According to derived from HSE06, and from the study of self-trapping (r²SCAN+rVV10, with the carrier's self-interaction removed), with any spin-orbit correction, F4K2MoO3 (Cmc2_1) has a computed band gap, with any spin-orbit shift, less the depth of the self-trapped hole's level of 1.26 eV.
According to DFT-r2SCAN, Ba2O8TiZr2 (Cm) has a bulk modulus of 152 GPa.
According to DFT-r2SCAN, Cu4Lu5N20Zr10 (C2/m) has a shear modulus of 54 GPa and a Young's modulus of 146 GPa.
At the r²SCAN+rVV10 level, In3SeTe4 (R-3m) shows a computed band gap of 0.00 eV.
According to r²SCAN+U, O5UV (Pbcm) has a volume of 13.2 Å³/atom. Experimentally, O5UV (Pbcm) has a volume of 13.01 Å³/atom (diffraction).
According to DFT-r2SCAN, a neutral vacant Al site (Va_Al) in AlINiO6 (P4_2nm) (Al-rich growth conditions) has a defect formation energy of 11.47 eV.
According to DFT-r2SCAN, Ba3(O2)4 (P21/m) has a computed least direct gap of 0.78 eV.
At the DFT-r2SCAN level, As4Sc3Ti (P6_3/mmc) shows a volume of 19.7 Å³/atom.
At the DFT-r2SCAN level, N2OZn2Zr (P6_3mc) shows a bulk modulus of 144 GPa.
According to DD-RSH-CAM with spin-orbit coupling, BaNbO6RbZr (R-3m) has a computed excess of the least direct gap over the band gap by DD-RSH-CAM of 0.00 eV.
At the r²SCAN+rVV10 level, the (11-2) surface of Na2CS3 (C2/c) shows a surface energy of 0.31 J/m2.
At the DFT-r2SCAN level, Ag3AuO24Ru2S6 (P-1) shows a density of 4.60 g/cm³, a cohesive energy of 4.15 eV/atom and a states at Fermi level of 0.142 per eV per atom.